First-principles data

CdPb3Te4 (space group No. 38) was studied in rev-vdW-DF2, where its atomic volume equals 33.1 A^3/atom.

Within SevenNet-0 (machine-learned potential), CuAu3Mn (space group No. 15) (remark: doubtful: it relaxed to a cell whose proportions differ from the given one's by over 8%) is found to have an atomic volume of 16.3 A^3/atom.

Within PBEsol, Al2Mn2La2C (space group No. 12) (spins alternating (010) planes) is found to have an atomic volume of 18.9 A^3/atom.

Within MACE-MPA-0 (machine-learned potential), CoCs5SeO2 (space group No. 123) is found to have an atomic volume of 37.9 A^3/atom.

Within PET-OMat-S (machine-learned potential), Co8Pt (space group No. 139) is found to have an atomic volume of 11.5 A^3/atom.

BiLaCa2O6 (space group No. 148) was studied in HSE06, where its atomic volume equals 15.3 A^3/atom.

Within PBEsol, NbScO4 (space group No. 141) is found to have an atomic volume of 12.9 A^3/atom.

Within PET-OMat-S (machine-learned potential), ZnCu2GeS3Te (space group No. 8) is found to have an atomic volume of 21.0 A^3/atom.

KRbSe5 (space group No. 8) was studied in PBEsol, where its atomic volume equals 28.7 A^3/atom.

Bi2PbTe2Se2 (space group No. 10) (+1.5% uniaxial strain along [100]) was studied in rev-vdW-DF2, where its atomic volume equals 32.2 A^3/atom.

ZnLiNaTe2 (space group No. 156) (+3% biaxial strain in the (0001) plane) was studied in PBEsol, where its atomic volume equals 26.5 A^3/atom.

Within LDA, CsSbF4 (space group C2) (remark: doubtful: it relaxed to a cell whose proportions differ from the given one's by over 8%) is found to have an atomic volume of 19.2 A^3/atom. As measured, CsSbF4 (Pbam) has a volume of 20.03 Å³/atom (diffraction).

Within PBEsol, PbPtSr (space group No. 198) (+3% biaxial strain in the (001) plane) is found to have an atomic volume of 30.2 A^3/atom.

Within PBEsol, MoRuCo (space group P63/mmc) is found to have an atomic volume of 12.8 A^3/atom.

Within PET-OMat-S (machine-learned potential), Ba4Ni (space group Fdd2) (+2% biaxial strain in the (001) plane) is found to have an atomic volume of 53.1 A^3/atom.

MnCo2Pd4Pt (space group Fmm2) was studied in PBEsol, where its atomic volume equals 13.7 A^3/atom.